Calculations on Ti₄C₅ (I4/m) with r²SCAN yield an a-axis length of 6.912 angstrom, a c lattice constant of 4.217 angstrom, a crystal density of 4.146 g/cm³ and an avg. NN distance r_NN of 2.106 angstrom.
With PBEsol, we obtain for Bi₆O₈S (R3̄) an a-axis length of 6.744 angstrom, a c lattice constant of 20.00 angstrom, a crystal density of 8.941 g/cm³, an avg. NN distance r_NN of 2.210 angstrom and an average distance d_avg from Bi to the 5 nearest atoms of 2.349 angstrom.
Calculations on γ′-GaSe with HSE06+D3 yield an a-axis length of 3.771 angstrom, a c lattice constant of 24.47 angstrom, a crystal density of 4.917 g/cm³, an avg. NN distance r_NN of 2.451 angstrom, a shortest Ga nearest-neighbour distance of 2.442 angstrom and a distance from gallium to the furthest atom in its first coordination sphere of 2.460 angstrom. Measurements on GaSe (hexagonal) find a density of 5.03 g/cm³ (300 K).
With r²SCAN+D3(BJ), we obtain for ZrSe₃ (P2₁/m) (-1.5% (001) biaxial strain) an a-axis length of 5.347 angstrom, a length of lattice vector b of 3.703 angstrom, a c lattice constant of 9.550 angstrom, a crystal density of 5.812 g/cm³, an avg. NN distance r_NN of 2.537 angstrom and a shortest Zr nearest-neighbour distance of 2.726 angstrom. In experiments on ZrSe3 (P21/m), a = 5.415, b = 3.753, c = 9.473 Å (295 K, powder X-ray diffraction, on the paper's own axes).
With r²SCAN, we obtain for CsRb₃Sr₂Ca₂As₄ (Fmm2) (external pressure of 1.5 GPa) an a-axis length of 10.39 angstrom, a length of lattice vector b of 10.39 angstrom, a c lattice constant of 15.81 angstrom, a crystal density of 3.674 g/cm³, an avg. NN distance r_NN of 3.139 angstrom and a shortest Rb nearest-neighbour distance of 3.400 angstrom.
With r²SCAN+D3(BJ), we obtain for PdPtSn₂S₈ (P1̄) (+2.4% (100) biaxial strain) an a-axis length of 5.850 angstrom, a length of lattice vector b of 7.345 angstrom, a c lattice constant of 7.346 angstrom, a crystal density of 5.178 g/cm³, an avg. NN distance r_NN of 2.437 angstrom and a shortest S nearest-neighbour distance of 2.399 angstrom.
Calculations on Ta6O (C2/m) (at 5 GPa) with r²SCAN yield an a-axis length of 4.845 angstrom, a length of lattice vector b of 9.568 angstrom, a c lattice constant of 4.838 angstrom, a crystal density of 16.40 g/cm³, an avg. NN distance r_NN of 2.159 angstrom and a shortest O nearest-neighbour distance of 2.046 angstrom.
With r²SCAN, we obtain for Zn4SiGeO8 (F-43m) an a-axis length of 8.237 angstrom, a crystal density of 5.826 g/cm³ and an avg. NN distance r_NN of 1.820 angstrom.
With r²SCAN, we obtain for In4NP2As (R3m) an a-axis length of 4.053 angstrom, a c lattice constant of 40.01 angstrom, a crystal density of 5.340 g/cm³, an avg. NN distance r_NN of 2.425 angstrom, a shortest In nearest-neighbour distance of 2.171 angstrom and a distance from indium to the furthest atom in its first coordination sphere of 2.639 angstrom.
Calculations on InGa₃P₂As₂ (P3m1) (external pressure of 1 GPa) with HSE06 yield an a-axis length of 3.988 angstrom, a c lattice constant of 13.16 angstrom, a crystal density of 4.907 g/cm³, an avg. NN distance r_NN of 2.412 angstrom, a shortest In nearest-neighbour distance of 2.491 angstrom and a distance from indium to the furthest atom in its first coordination sphere of 2.624 angstrom.
Calculations on RbNaLi₂S₂ (P4mm) with PBEsol yield an a-axis length of 4.132 angstrom, a c lattice constant of 7.534 angstrom, a crystal density of 2.407 g/cm³ and an avg. NN distance r_NN of 2.661 angstrom.
With r²SCAN+rVV10, we obtain for Ge₂S₃ (R3̄) (-1% strain applied along the [0001] axis) an a-axis length of 6.096 angstrom, a c lattice constant of 19.65 angstrom, a crystal density of 3.803 g/cm³, an avg. NN distance r_NN of 2.403 angstrom, a shortest S nearest-neighbour distance of 2.393 angstrom and a distance from sulfur to the furthest atom in its first coordination sphere of 2.443 angstrom.
With r²SCAN, we obtain for MnIn (P6/mmm) (-1% strain applied along the [112̄0] axis) an a-axis length of 5.604 angstrom, a c lattice constant of 4.704 angstrom, a crystal density of 6.652 g/cm³, an avg. NN distance r_NN of 2.801 angstrom, a shortest In nearest-neighbour distance of 2.775 angstrom and a distance from indium to the furthest atom in its first coordination sphere of 3.227 angstrom.
With r²SCAN, we obtain for YWO₄ (C2/c) an a-axis length of 6.763 angstrom, a length of lattice vector b of 10.99 angstrom, a c lattice constant of 5.035 angstrom, a crystal density of 7.705 g/cm³, an avg. NN distance r_NN of 1.962 angstrom and a conventional unit cell angle β of 129.2 °.
Calculations on NbRuNiCu (P1̄) with r²SCAN yield an a-axis length of 3.516 angstrom, a length of lattice vector b of 3.769 angstrom, a c lattice constant of 3.986 angstrom, a crystal density of 9.944 g/cm³, an avg. NN distance r_NN of 2.577 angstrom and an average distance d_avg from Nb to the 12 nearest atoms of 2.659 angstrom.
With r²SCAN, we obtain for Ti₂VMoN₂ (Imm2) (-3% strain applied along the [001] axis) an a-axis length of 4.060 angstrom, a length of lattice vector b of 4.278 angstrom, a c lattice constant of 8.094 angstrom, a crystal density of 6.394 g/cm³, an avg. NN distance r_NN of 1.982 angstrom and a shortest Ti nearest-neighbour distance of 1.995 angstrom.